Calculated properties

| formula | symmetry | case | experiment | method | remark | result |
|---|---|---|---|---|---|---|
| Hf4AuAgAl6 intermetallic | C2/m | - | - | PBEsol | - | E_form -0.47 eV per atom |
| Ca5ZnO6 | P-6m2 | -1.5% biaxial strain in the (0001) plane | - | PBE+D3 | - | conduction-band effective mass 0.49 mₑ |
| ordered Ge0.5Sn0.5O2 | P21/c | - | - | PBE | without LO-TO splitting | top zone-centre optical mode 741 cm⁻¹ |
| Pt2Si (platinum silicide) | I4/mmm | +2.4% biaxial strain in the (110) plane | unstrained Pt2Si (I4/mmm): volume 15.49 Å³/atom (diffraction) | PBE | - | volume per atom 16.4 Å3/atom |